DFT results

ordered K0.5Na0.5NbO3 (space group #160) was studied in PBEsol, where its one-third of the trace of the high-frequency dielectric tensor equals 5.445, its directionally averaged long-wavelength refractive index equals 2.333 and its extraordinary minus ordinary refractive index equals -0.089. In experiments on K0.5Na0.5NbO3 (alloy, Amm2), the electronic permittivity is 4.8 (99% dense, 295 K, oscillator fit to infrared reflectivity and THz spectra). In experiments on K0.5Na0.5NbO3 (alloy, Amm2), the refractive index is 2.23 (film, at 670 nm, along c, 298 K, approximate value, waveguide refractometry). ordered Sr0.25Ca0.75Ge (space group #8) (+1% uniaxial strain along [100]) was studied in PET-OMAD-S (machine-learned potential), where its softest optical mode frequency at q = 0 (negative if unstable) equals 81.45 cm⁻¹. Within PBEsol, CdGeBr6 (space group #148) is found to have a softest optical mode frequency at q = 0 (negative if unstable) of 41.92 cm⁻¹. RbO2Cl (space group #63) was studied in LDA (remark: without LO-TO splitting), where its maximum zone-center phonon frequency (no LO-TO splitting) equals 808 cm⁻¹. Y2RuNiZn (space group #44) (+2% biaxial strain in the (001) plane) was studied in mBEEF, where its near-Fermi-level density of states (DOS, window half-width ≈ 0.2 eV) equals 0.674 states/eV per atom. K2AgRhF6 (space group #225) was studied in r2SCAN+D3(BJ), where its low-frequency dielectric constant equals 12.4. sodium bisulfide (NaHS) (space group #11) (on the lattice of NaHSe) was studied in r²SCAN (remark: without LO-TO splitting), where its maximum zone-center phonon frequency (no LO-TO splitting) equals 2640 cm⁻¹. 1T-vanadium(IV) selenide (space group #164) was studied in rVV10, where its average volume per atom equals 20.8 Å³/atom. Within HSE06, Zr2Pt3Al (space group R-3m) is found to have a theoretical bandgap energy of 0.00 eV. Within LDA, InGa2AlSb4 (space group Amm2) (remark: doubtful: the gap is so narrow that the bands may be crossed or inverted) is found to have a theoretical bandgap energy of 0.10 eV. Within PBEsol, Sr2BiSbO6 (space group #148) (at 4 GPa) is found to have a softest optical mode frequency at q = 0 (negative if unstable) of 69.99 cm⁻¹, a one-third of the trace of the high-frequency dielectric tensor of 5.085, a directionally averaged long-wavelength refractive index of 2.255 and an extraordinary minus ordinary refractive index of -0.103. Ti2ZnSn (space group #123) (on the lattice of Ti2ZnAl) was studied in r²SCAN, where its electron-phonon resistivity at 300 K equals 23.8 μΩ cm.